Simulation summary

rhombohedral C2 Nb1 Ti1 (space group No. 160)
functional: TM
volume: 10.8 Å³/atom

monoclinic Al3 Pd1 (space group No. 11)
functional: EAM (force field)
remark: doubtful: it relaxed to a cell whose proportions differ from the given one's by over 8%
volume: 16.1 Å³/atom

tetragonal Ga1 Pt2 Sr1 Ti1 (space group No. 119), -0.5% biaxial strain in the (001) plane
functional: HISS
volume: 19.9 Å³/atom

CsKRbIrH6 (space group F-43m)
functional: r2SCAN
volume: 16.7 Å³/atom

orthorhombic Ir2 Nb1 W1 (space group No. 47)
functional: OFR2
volume: 15.2 Å³/atom

TlInSeCl6 (space group I-4), -0.8% uniaxial strain along [001]
functional: MACE-MPA-0 (machine-learned potential)
volume: 29.7 Å³/atom

tetragonal Ce1 Co1 Ge3 (space group No. 107)
functional: r2SCAN+SOC
volume: 17.8 Å³/atom
experimental value: volume = 18.34 Å³/atom (diffraction)

WC-type NbN, at 2.5 GPa
functional: r2SCAN+rVV10
volume: 11.0 Å³/atom
experimental value: NbN (P-6m2) at ambient pressure: volume = 10.44 Å³/atom (diffraction)

Cd5SeTe4 (space group I-4)
functional: LDA
volume: 31.9 Å³/atom

rhombohedral Se3 Sn4 Te1 (space group No. 166), +1.5% biaxial strain in the (0001) plane
functional: r2SCAN
volume: 28.8 Å³/atom

D022 TaAl3 (space group No. 139)
functional: rSCAN
volume: 15.6 Å³/atom
experimental value: volume = 15.75 Å³/atom (293 K, diffraction)

tetragonal Ag1 Ga6 La1 (space group No. 123)
functional: WC
volume: 19.5 Å³/atom

tetragonal Cr1 Cs2 F5 (space group No. 123)
functional: HSE06
volume: 22.1 Å³/atom

Pd2AuCu2 (space group C2/m)
functional: PET-OMat-S (machine-learned potential)
volume: 14.5 Å³/atom

monoclinic Ag6 Zn1 (space group No. 12)
functional: HISS
volume: 17.3 Å³/atom

Na2ZnSiTe4 (space group I-4)
functional: PBEsol
volume: 31.8 Å³/atom

rhombohedral Cd1 Hg3 Mg1 S5 (space group No. 160), -4.5% biaxial strain in the (10-10) plane
functional: PET-MAD-S 1.6 (machine-learned potential)
volume: 24.2 Å³/atom

rhombohedral Ag3 Bi6 Ni2 Pt1 (space group No. 148), +0.5% biaxial strain in the (0001) plane
functional: r2SCAN
volume: 23.4 Å³/atom

orthorhombic I2 Li1 Rb1 (space group No. 63)
functional: r2SCAN
volume: 40.2 Å³/atom

rhombohedral In1 O3 Sb1 (space group No. 160), at 1.5 GPa
functional: LDA
volume: 14.8 Å³/atom

orthorhombic Ge2 Pb1 S2 Se1 (space group No. 36)
functional: HSE06
volume: 27.1 Å³/atom

rhombohedral Al3 In4 N7 (space group No. 160)
functional: PBEsol
volume: 13.3 Å³/atom

triclinic Br1 Cl1 N1 (space group No. 2)
functional: r2SCAN+D4
volume: 27.5 Å³/atom

monoclinic Cr2 Fe1 S4 (space group No. 12), -2.4% biaxial strain in the (001) plane
functional: r2SCAN
volume: 13.0 Å³/atom
experimental value: unstrained Cr2 Fe1 S4 (Fd-3m): volume = 17.83 Å³/atom (diffraction)

orthorhombic Cd1 Se1 Te1 Zn1 (space group No. 25), +1% biaxial strain in the (001) plane
functional: PBEsol
volume: 28.2 Å³/atom

tetragonal Ge2 Ir1 La1 Mg1 (space group No. 119)
functional: PET-MAD-S 1.6 (machine-learned potential)
volume: 19.6 Å³/atom

hexagonal C1 In1 Ti1 V1 (space group No. 187)
functional: r2SCAN
volume: 14.1 Å³/atom

La2SrIn (space group P4/mmm)
functional: HISS+SOC
volume: 37.7 Å³/atom

tetragonal Hf1 Hg1 Pd1 (space group No. 129)
functional: BEEF-vdW
volume: 20.8 Å³/atom

SrAu2Ga (space group R-3m)
functional: LDA
volume: 22.5 Å³/atom

tetragonal HfO2, -1.5% biaxial strain in the (110) plane
functional: PET-OMAD-S (machine-learned potential)
volume: 10.6 Å³/atom
experimental value: unstrained HfO2 (P21/c): volume = 11.53 Å³/atom (diffraction)

tetragonal Cu5 Se1 Zn1 (space group No. 123)
functional: LDA
volume: 13.0 Å³/atom